Computed values

| compound | symmetry | observed | method | volume per atom [Å³/atom] |
|---|---|---|---|---|
| zirconium germanate | R-3m, #166 | ZrGeO4 (I41/a): volume = 10.41 Å³/atom (diffraction) | rigid-ion Morse (force field) | 10.1 |
| C4H12Br6O4Ta2 | P-1, #2 | volume = 14.38 Å³/atom (100 K, diffraction) | rVV10 | 14.7 |